Simulation summary

| compound | space group | system | functional | remark | top optical phonon [cm-1] | lab value |
|---|---|---|---|---|---|---|
| half-Heusler TiPtGe | F-43m | -1% biaxial strain in the (111) plane | DFT (PBEsol) | without LO-TO splitting | 255 | - |
| ordered SnSSe0.5Te0.5 | P3m1 | - | DFT-LDA | without LO-TO splitting | 313 | - |
| ordered Hg0.5Zn0.5S0.5Se0.5 | R3m | under biaxial strain of +3% in the (0001) plane | Stillinger-Weber (force field) | without LO-TO splitting | 405 | - |
| ordered HgSe0.8Te0.2 | I-4m2 | - | Stillinger-Weber (force field) | without LO-TO splitting | 213 | - |
| PdCoB2 | Pmn2_1 | - | PET-OMat-S (machine-learned potential) | without LO-TO splitting | 685 | - |
| KSbV2O8 | R-3 | - | DFT (PBE) | without LO-TO splitting | 1002 | - |
| gallium monosulfide (GaS) | - | ultrathin sheet, at the lattice parameters of GaSe | PET-OMAD-S (machine-learned potential) | without LO-TO splitting | 326 | - |
| YFeO3 | Pm-3m | - | DFT (PBE) | without LO-TO splitting | 705 | - |
| zinc-blende GaSb | F-43m | +3% uniaxial strain along [111] | DFT-LDA | without LO-TO splitting | 223 | unstrained GaSb (zinc blende, F-43m): highest zone-centre phonon = 225.6 cm⁻¹ (Raman scattering) |
| TiCrC2 | R-3m | - | DFT (PBE) | without LO-TO splitting | 725 | - |
| SrIn | Pm-3m | - | DFT (PBEsol) | without LO-TO splitting | 113 | - |
| BaLiAgGeSe4 | I-4 | +1% [001] uniaxial strain | r2SCAN meta-GGA | without LO-TO splitting | 314 | - |
| Zn2SeTe | P3m1 | at 2 GPa | DFT (PBEsol) | without LO-TO splitting | 224 | - |
| Ge3Si5 | Cmm2 | at 2 GPa | DFT (PBE) | without LO-TO splitting | 486 | - |
| rutile tin(IV) oxide | P4_2/mnm | - | DFT (PBEsol) | without LO-TO splitting | 733 | highest zone-centre phonon = 776 cm⁻¹ (rutile, B2g Raman) |
| ScAl2N3 | P3m1 | - | DFT (PBEsol) | without LO-TO splitting | 765 | - |